Simulation summary

Compound & Symmetry & Theory & Bulk modulus [GPa] & experiment \\
\hline
MgBi₂O₅ & Pbca & r2SCAN+rVV10 & 96 & - \\
LaInS3 & Pnma & DFT-r2SCAN & 80 & - \\
W₇NiY₁₆O₄₈ & P1 & DFT-r2SCAN & 147 & - \\
OsSb16Si16Te47 & P1 & r2SCAN+rVV10 & 27 & - \\
InNd₆Si₂ & Immm & DFT-r2SCAN & 51 & - \\
Y₄Ca₃S₈ & R3̄m & DFT-r2SCAN & 67 & - \\
CuSrF₄ & I4/mcm & r2SCAN+U+rVV10 & 78 & - \\
Ni₃Fe₅Y₂B₂ & P6mm & DFT-r2SCAN & 152 & - \\
Au₂Ni₄Si₇ & C2/m & DFT-r2SCAN & 167 & - \\
Pb₂Al₅Cu₅ & Cmmm & DFT-r2SCAN & 89 & - \\
Pb₃BaO₄ & P3̄m1 & r2SCAN+rVV10 & 30 & - \\
Ga₂S₃ & R3̄m & r2SCAN+rVV10 & 47 & Ga2S3 (Cc): bulk modulus 47 GPa (powder, high-pressure X-ray diffraction) \\
Ru₅TaSc₄ & P4/mmm & r2SCAN+rVV10 & 177 & - \\
laihunite (Fe₃Si₂O₈) & - & DFT-r2SCAN & 130 & - \\
PdNi₂Zr₂ & P4/mbm & DFT-r2SCAN & 161 & - \\
Ag₂Sc & I4/mmm & r2SCAN+rVV10 & 104 & - \\
Hf₃CaN₄ & Pm3̄m & DFT-r2SCAN & 242 & - \\
Bi₃La₁₀Te₃ & P6̄2m & r2SCAN+rVV10 & 57 & - \\
Hf₅Ge₃ & P6₃/mcm & r2SCAN+rVV10 & 144 & - \\
TiV2O4 & Fd-3m & r2SCAN+U & 181 & - \\
Nb₄FeMnO₁₂ & P2₁2₁2 & r2SCAN+U & 152 & - \\
Hf₅CaRa₄O₁₅ & R3̄m & DFT-r2SCAN & 169 & - \\
Cu9Se8 & R3m & r2SCAN+rVV10 & 81 & - \\
Ir₄LuLa & F4̄3m & DFT-r2SCAN & 203 & - \\
Ho₂NBr₂ & R3̄m & r2SCAN+rVV10 & 47 & - \\
SnB₂O₃F₂ & P31m & DFT-r2SCAN & 65 & - \\
CuSi₂Sb₃ & Cc & DFT-r2SCAN & 62 & - \\
TiTe₃ & P2₁/m & r2SCAN+D4 & 31 & - \\
MgPd6Sb & Fm-3m & DFT-r2SCAN & 157 & - \\
Ca3MgS4 & P4/mmm & r2SCAN+rVV10 & 66 & - \\
ordered Sr₀.₂₅Ca₀.₇₅O & R3̄m & r2SCAN+rVV10 & 113 & - \\
Tc₂TiSb & Fm3̄m & r2SCAN+rVV10 & 233 & - \\